MnP-type NiSi, +1% biaxial strain in the (001) plane by PBEsol -> mean atomic volume 12.0 Å3/atom [measured: unstrained NiSi (Pnma): volume 12.09 Å³/atom (diffraction)]
SC16 AlAs by LAK -> mean atomic volume 21.9 Å3/atom [measured: AlAs (F-43m): volume 22.67 Å³/atom (diffraction)]
Zn7SeSTe5 (Cm) by WC -> mean atomic volume 25.6 Å3/atom
Ag2CuSn (P3m1), at 2.5 GPa by PBE -> mean atomic volume 18.2 Å3/atom